First-principles data

Compound	Space group	System	Functional	Remark	Result	experiment
Al	Fm-3m	-	EAM (force field)	-	shear modulus (Hill average) 25.66 GPa; Young's modulus (Hill average) 69.08 GPa; elastic constant C11 104.6 GPa; elastic constant C12 59.97 GPa; elastic constant C44 28.16 GPa	shear modulus 26 GPa (typical value), Young's modulus 72 GPa (fcc, 298 K), C11 107 GPa (face-centred cubic, literature experiment), C12 62.2 GPa (fcc, single crystal, 298 K), C44 28.3 GPa (at room temperature, on a single crystal)
Fe5Co4Pt2Ni3	P4mm	-	SevenNet-l3i5 (machine-learned potential)	doubtful: it relaxed to a cell whose proportions differ from the given one's by over 8%	shear modulus (Hill average) 69.66 GPa; Young's modulus (Hill average) 182.5 GPa; elastic constant C11 215.9 GPa; elastic constant C12 98.40 GPa; elastic constant C13 157.8 GPa; elastic constant C33 212.2 GPa	-
Cd8SSeTe6	Pmm2	-	PET-OMAD-S (machine-learned potential)	-	shear modulus (Hill average) 13.64 GPa; Young's modulus (Hill average) 37.00 GPa	-
SbNb2AsO10	Pm	-	PET-OMAD-S (machine-learned potential)	-	shear modulus (Hill average) 47.08 GPa; Young's modulus (Hill average) 120.9 GPa; Poisson's ratio (Hill average) 0.284; longitudinal speed of sound in a polycrystal 5.654 km/s; transverse speed of sound in a polycrystal 3.107 km/s; elastic Debye temperature 436.4 K	-
TiFe3	P4/mmm	-	PET-OMat-S (machine-learned potential)	-	shear modulus (Hill average) 73.74 GPa; Young's modulus (Hill average) 189.5 GPa; elastic constant C11 258.1 GPa; elastic constant C12 104.0 GPa; elastic constant C13 105.9 GPa; elastic constant C33 188.5 GPa	-
AuCuSn8	C222	-	SevenNet-l3i5 (machine-learned potential)	-	shear modulus (Hill average) 8.17 GPa; Young's modulus (Hill average) 23.19 GPa	-
PtNi2Cu4	R3m	-	PET-OMat-S (machine-learned potential)	-	shear modulus (Hill average) 70.37 GPa; Young's modulus (Hill average) 186.1 GPa; elastic constant C11 304.0 GPa; elastic constant C12 121.4 GPa; elastic constant C13 108.8 GPa; elastic constant C33 287.1 GPa	-
gray Se	-	-	DFT (r2SCAN)	-	shear modulus (Hill average) 7.74 GPa; Young's modulus (Hill average) 19.65 GPa; elastic constant C11 13.45 GPa; elastic constant C12 5.39 GPa; elastic constant C13 13.80 GPa	shear modulus 6.46 GPa (gray), Young's modulus 23.4 GPa (trigonal, isotropic value calculated from elastic data), C11 18.7 GPa (hexagonal, single crystal, 300 K), C12 7.1 GPa (hexagonal, single crystal, 300 K), C13 20.2 GPa (at room temperature, on a single crystal)
Sn4GeSi3	R3m	-	PET-OMat-S (machine-learned potential)	-	shear modulus (Hill average) 19.67 GPa; Young's modulus (Hill average) 51.70 GPa; elastic constant C11 70.17 GPa; elastic constant C12 25.24 GPa; elastic constant C13 36.17 GPa; elastic constant C33 88.59 GPa	-
HfNbC2	P-6m2	-	MACE-MPA-0 (machine-learned potential)	-	shear modulus (Hill average) 41.49 GPa; Young's modulus (Hill average) 117.4 GPa; elastic constant C11 335.7 GPa; elastic constant C12 195.4 GPa; elastic constant C13 140.1 GPa; elastic constant C33 447.1 GPa	-
Hf8C3N3	Cm	Cm site ordering, fraction of unlike pairs = 67%	SevenNet-0 (machine-learned potential)	-	shear modulus (Hill average) 87.21 GPa; Young's modulus (Hill average) 229.3 GPa; energy relative to the C2/m order with 33% unlike pairs -26.05 meV/atom; Poisson's ratio (Hill average) 0.315; longitudinal speed of sound in a polycrystal 5.008 km/s; transverse speed of sound in a polycrystal 2.604 km/s	-
In3Ga2Sb3As2	Imm2	-	PET-OMAD-S (machine-learned potential)	-	shear modulus (Hill average) 23.16 GPa; Young's modulus (Hill average) 59.88 GPa	-